Task: estimate the PBEsol result for tetragonal TiW (space group P4/nmm, tetragonal) (remark: without LO-TO splitting).
Answer: top zone-centre optical mode 275 cm^-1

Q: What does LDA give for half-Heusler YPdSb?
A: The calculated VBM–CBM gap is 0.24 eV.

Q: What does PBEsol+SOC give for tetragonal Ta5Pd2 (space group I4/mmm, tetragonal) (under biaxial strain of +2.4% in the (001) plane)?
A: The calculated VBM–CBM gap is 0.00 eV.

Task: estimate the PBEsol result for orthorhombic LiZr3 (space group Pmmn, orthorhombic).
Answer: B_0 73 GPa

Task: estimate the GAM result for orthorhombic LaYRu2Ge2Si4 (space group Amm2, orthorhombic).
Answer: D(E) averaged from about 0.2 eV below to about 0.2 eV above E_F 0.413 states/eV per atom

Q: What does r2SCAN give for tetragonal AgInSn (space group P4_2/mmc, tetragonal)?
A: The volume per atom is 24.7 A^3/atom.

Task: estimate the LAK result for rhombohedral TiSi5C6 (space group R3, rhombohedral).
Answer: harmonic mean of the directional hole effective masses 1.530 m₀

Q: What does HSE06 give for Cd2Hg2ZnS5 (space group Imm2)?
A: The calculated min. direct gap is 1.356 eV.

Task: estimate the LDA result for rhombohedral Nb2AlC (space group R3m, rhombohedral).
Answer: D(E) averaged from about 0.2 eV below to about 0.2 eV above E_F 0.392 states/eV per atom and average electron speed at the Fermi level 4.851 10⁵ m/s

Task: estimate the PBEsol result for monoclinic K2RbTlI4 (space group P2/m, monoclinic).
Answer: lowest zone-centre optic mode frequency (negative when imaginary) 22.57 cm^-1, direction-averaged optical dielectric constant 3.494 and orientationally averaged refractive index in the long-wavelength limit 1.869

Task: estimate the rev-vdW-DF2 result for monoclinic NS (space group P2_1/c, monoclinic).
Answer: volume per atom 16.6 A^3/atom

Task: estimate the AM05 result for ScGaAl2N4 (space group P-42m).
Answer: harmonic mean of the directional hole effective masses 2.848 m₀

Task: estimate the HSE06 result for tetragonal Hf2Sn (space group I4/mcm, tetragonal).
Answer: D(E) averaged from about 0.2 eV below to about 0.2 eV above E_F 0.332 states/eV per atom

Q: What does r2SCAN+rVV10 give for monoclinic HfZrTi2Ni4Ge4 (space group Pm, monoclinic) (+2.25% shear, axes [010] and [001])?
A: The calculated min. direct gap is 0.673 eV.

Task: estimate the r2SCAN result for monoclinic CsK2RbAu2P2 (space group Pm, monoclinic) (under biaxial strain of -1% in the (001) plane).
Answer: volume per atom 30.7 A^3/atom

Task: estimate the r2SCAN result for MgCdHg3S5 (space group R3m).
Answer: formation enthalpy -0.63 eV per atom

Q: What does HSE06 give for tetragonal B2AsP (space group P-4m2, tetragonal)?
A: The a-axis length is 3.284 Å, the unit-cell edge length c is 4.650 Å, the ρ_calc is 4.222 g/cm³, the avg. NN distance r_NN is 1.996 Å and the mean bond length at the B site for 4-fold coordination is 2.012 Å.

Q: What does HSE06 give for triclinic NaZnCdAlSe3S (space group P1, triclinic)?
A: The effective mass of electrons is 0.19 m₀.

Task: estimate the PBEsol result for orthorhombic CdBe2S2Se (space group Imm2, orthorhombic) (ε_[100] = +1.6%, uniaxial).
Answer: static dielectric constant 9.2

Q: What does MS0 give for orthorhombic In3Al2P2As3 (space group Imm2, orthorhombic) (+1.5% shear, axes [100] and [001])?
A: The E_strained − E_unstrained is 0.667 meV atom⁻¹ and the σ_shear is 0.701 GPa.

Task: estimate the r2SCAN+D4 result for β-InSe (ε_[11-20] = +1%, uniaxial).
Answer: calculated VBM–CBM gap 0.81 eV
Experimentally, unstrained InSe (P63/mmc) has a band gap of 1.34 eV (single crystal, 17 K, optical absorption edge).

Q: What does BEEF-vdW give for trigonal Cd6Zn2SSe7 (space group P3m1, trigonal) (+4.5% biaxial (0001) strain at constant perpendicular cell length)?
A: The calculated VBM–CBM gap is 0.45 eV.

Q: What does r2SCAN give for tetragonal Na2HgSiSe4 (space group I-42m, tetragonal)?
A: The harmonic mean of the directional hole effective masses is 0.916 m₀.

Task: estimate the TASK result for hexagonal WSnS4 (space group P-6m2, hexagonal).
Answer: harmonic mean of the directional hole effective masses 0.711 m₀